At the DFT-LDA level, tetragonal ZrHfCa2O6 (P4/mmm) shows a formation enthalpy of -3.55 eV atom⁻¹.
At the GGA-PBEsol level, rhombohedral TiZrMg2O6 (R3) shows a formation enthalpy of -3.07 eV atom⁻¹.
According to rev-vdW-DF2, orthorhombic MoW4V3Zr2 (Cmm2) has a formation enthalpy of 0.04 eV atom⁻¹.
According to GGA-PBEsol, hexagonal Gd2O3 (P-3m1) has a formation enthalpy of -3.52 eV atom⁻¹. As measured, Gd2O3 (Ia-3) has a formation enthalpy of -1819.6 kJ/mol (298.15 K).
At the SevenNet-l3i5 (machine-learned potential) level, tetragonal PdRuCu6N2 (P4/mmm) shows a formation enthalpy of 0.33 eV atom⁻¹.
According to GGA-PBE, monoclinic WGeSi (Pm) has a formation enthalpy of -0.10 eV atom⁻¹.
At the GGA-PBEsol level, orthorhombic K6SiTe (Pmmm) shows a formation enthalpy of -0.18 eV atom⁻¹.
At the DFT-LDA level, tetragonal Ni2Ir3CoSi3 (I-4m2) (remark: doubtful: it includes the strain energy of another functional's geometry) shows a formation enthalpy of -0.02 eV atom⁻¹.
According to GGA-PBEsol, tetragonal SnHfSr2O6 (I4/m) has a formation enthalpy of -2.88 eV atom⁻¹.
At the GGA-PBEsol level, trigonal Sc2LuLaO6 (P-3m1) shows a formation enthalpy of -3.55 eV atom⁻¹.
According to GGA-PBE, monoclinic Pt5CoGeSi5 (Pm) has a formation enthalpy of -0.54 eV atom⁻¹.
At the PBE+U level, cubic Ni4Co3DyO12 (Im-3) shows a formation enthalpy of -1.44 eV atom⁻¹.
According to PET-MAD-S 1.6 (machine-learned potential), tetragonal LiRbS (P4/nmm) has a formation enthalpy of -1.41 eV atom⁻¹.
According to MACE-MPA-0 (machine-learned potential), IrAl5 (R-3c) has a formation enthalpy of -0.31 eV atom⁻¹.
At the GGA-PBE level, tetragonal PbSrO3 (I4/mcm) shows a formation enthalpy of -1.70 eV atom⁻¹. Measurements on PbSrO3 (Pnma) find a formation enthalpy of -949.4 kJ/mol, or -1.968 eV/atom (powder, 298.15 K, isoperibol solution calorimetry in 6M HCl).
According to SevenNet-l3i5 (machine-learned potential), tetragonal InMn2NaSe4 (I-42m) has a formation enthalpy of -0.61 eV atom⁻¹.